compound; symmetry; case; functional; volume [Å³ per atom]; measured
Hg2GeO4; Fddd, orthorhombic; -; r2SCAN+D3(BJ); 14.5; volume = 14.35 Å³/atom (diffraction)
Zn2CdMg2Te5; I-4m2, tetragonal; -; PET-OMAD-S (machine-learned potential); 31.3; -
LuRhAu2; P4/mmm; -; SCAN; 17.0; -
rock-salt LaO; Fm-3m; -3% biaxial strain in the (001) plane; r²SCAN; 16.3; -
WMoRuPt; Pmmm; -; OFR2; 14.7; -
ordered Cd0.5Zn0.5S; Cm, monoclinic; -; HSE; 22.6; -
AsScSeTe2; R-3m; -; optPBE-vdW; 28.6; -
TaTi2CN2; Imm2, orthorhombic; -; r2SCAN+rVV10; 10.1; -
ScRbO2; R-3m; -; PET-OMAD-S (machine-learned potential); 16.3; ScRbO2 (P63/mmc): volume = 14.63 Å³/atom (diffraction)
ordered AlSb0.75As0.25; R-3m, rhombohedral; pressure: 1.5 GPa; AM05; 21.3; -
ordered AlP0.2Sb0.8; R3m, rhombohedral; -; GGA-PBEsol; 27.4; -
LiAlS2; I-42d; -; MS-B86bl; 20.4; -
ZnCdSeTe; R3m, rhombohedral; -; mBEEF; 29.0; -
Al4P2BiSb; P-4m2, tetragonal; -; r²SCAN; 25.2; -
AlCu3; I4/mmm, tetragonal; -; EAM (force field); 12.2; -
CrBaSO; P21/m, monoclinic; -; HSE; 20.1; -